Within HSE, CaBiO2I (space group Cmcm) is found to have a volume of 21.8 Å³ per atom.
Within MS0, Cs3GaAs2 (space group C2/c, No. 15) is found to have a volume of 46.5 Å³ per atom. In the lab, Cs3GaAs2 (P21/c) shows a volume of 40.30 Å³/atom (diffraction).
Within MACE-MPA-0 (machine-learned potential), NbPt2 (space group I4/mmm, No. 139) is found to have a volume of 16.7 Å³ per atom. Measurements on NbPt2 (Immm) find a volume of 15.60 Å³/atom (diffraction).
LaLu2AlO6 (space group Pmn21, No. 31) was studied in r²SCAN+D3(BJ), where its volume equals 13.0 Å³ per atom.
Within r²SCAN, Y5Ir4In (space group P4/mmm, No. 123) is found to have a volume of 21.3 Å³ per atom.
Within MACE-MPA-0 (machine-learned potential), Sc4SiPS2 (space group I-4m2) is found to have a volume of 18.6 Å³ per atom.
Within PET-MAD-S 1.6+D3(BJ) (machine-learned potential), Al2SeSCl2 (space group Pm, No. 6) is found to have a volume of 24.4 Å³ per atom.
Within MACE-MPA-0 (machine-learned potential), Zr2Ni4GaSb (space group P-3m1, No. 164) is found to have a volume of 15.4 Å³ per atom.